Calculated properties

Within MACE-MPA-0 (machine-learned potential), cubic ZnMgY4S8 in F-43m, cubic (uniaxial strain ∥ [111]: +0.75%) is found to have an energy difference ΔE with respect to the unstrained lattice of 0.313 meV/atom and a uniaxial stress (tension positive) of 0.550 GPa.
Within DFT-PBEsol, monoclinic Ga3B3N5As in Cm, monoclinic is found to have an effective mass of electrons of 0.39 m₀.
trigonal RbCs5F6 in P-3m1, trigonal was studied in DFT-PBEsol, where its static dielectric constant κ equals 9.5.
Experiment gives BiSbSe2Te (R3m) a highest zone-centre phonon of 186.6 cm⁻¹ (5 K, polarised Raman scattering). Within PET-OMat-S+D3(BJ) (machine-learned potential), rhombohedral BiSbSe2Te in R3m, rhombohedral (remark: without LO-TO splitting) is found to have a highest-frequency Γ mode without LO–TO splitting of 179 cm^-1.
tetragonal CsGeI2Br in P4/mmm, tetragonal was studied in PBEsol+D3(BJ), where its calculated bandgap equals 0.21 eV.
Within MACE-MPA-0 (machine-learned potential), trigonal In6SbAs5 in P3m1, trigonal (remark: without LO-TO splitting) is found to have a highest-frequency Γ mode without LO–TO splitting of 209 cm^-1.
Within DFT (r2SCAN), monoclinic GeBiSbTe4 in C2/m, monoclinic (+0.5% biaxial strain parallel to (010)) is found to have a longest Ge bond length in the first coordination shell of 2.996 angstrom and an out-of-plane strain ε⊥ for the (010) orientation of -0.402 %.
Experiment gives Zn3Nb (Pm-3m) a volume of 15.22 Å³/atom (diffraction). L12 Zn3Nb in Pm-3m, cubic was studied in DFT-PBEsol, where its V/N equals 14.6 Å3/atom.